DFT results

spinel-type potassium tetracyanocadmate was studied in r2SCAN, where its ΔEf equals -0.1 eV atom⁻¹. Cs2ZnGe3S8 in P21/c was studied in r2SCAN (remark: it relaxed far from the starting structure), where its ΔEf equals -0.9 eV atom⁻¹. Within PBEsol, Sn2ZnK2Se6 in P4/ncc, tetragonal is found to have a ΔEf of -0.7 eV atom⁻¹. Experiment gives SnAu (P63/mmc) a formation enthalpy of -30.5 kJ/mol, or -0.158 eV/atom (hexagonal, 298 K). Within HSE06, δ-SnAu in P63/mmc, hexagonal is found to have a ΔEf of -0.1 eV atom⁻¹. Within PBE, BaCuSF (barium copper sulfur fluoride) in P4/nmm, tetragonal is found to have a ΔEf of -2.1 eV atom⁻¹. As measured, CaTe (Fm-3m) has a formation enthalpy of -63 kcal/mol. Within r²SCAN+D4, rock-salt calcium telluride is found to have a ΔEf of -1.9 eV atom⁻¹. orthorhombic lithium gallium selenide was studied in r2SCAN, where its ΔEf equals -1.1 eV atom⁻¹. perovskite potassium zinc fluoride in Pm-3m, cubic was studied in LAK, where its ΔEf equals -3.0 eV atom⁻¹. Ca2AlTaO6 in P21/c was studied in r²SCAN, corrected for spin-orbit coupling, where its ΔEf equals -3.4 eV atom⁻¹. In experiments on CdSO4 (Pmn21), the formation enthalpy is -933.4 kJ/mol, or -1.612 eV/atom (single crystal, 298 K). α-cadmium sulfate was studied in revTPSS, where its ΔEf equals -1.3 eV atom⁻¹. Within rev-vdW-DF2, BiAgP2S6 in P-1, triclinic is found to have a ΔEf of -0.3 eV atom⁻¹. Experiment gives Zr2Ni (I4/mcm) a formation enthalpy of -112 kJ/mol (powder, calorimetry). Within r²SCAN+D3, C16 Zr2Ni in I4/mcm is found to have a ΔEf of -0.3 eV atom⁻¹.